Computed values

When antifluorite Na2Se [Fm-3m] is calculated with PBEsol+SOC, the average electron effective mass is 0.23 m_e.

When bismuth-IV [Cmce, orthorhombic] (+0.5% isotropic strain within the (001) plane) is calculated with PBE, the atomic volume is 32.8 Å3/atom. As measured, unstrained Bi (R-3m) has a volume of 35.38 Å³/atom (diffraction).

When NbMo3C2N2 [P3m1] (-1.6% uniaxial strain along [11-20]) is calculated with PBEsol, the atomic volume is 10.2 Å3/atom.

When cubic perovskite rubidium germanium iodide is calculated with PBEsol, the E_f is -0.96 eV per atom.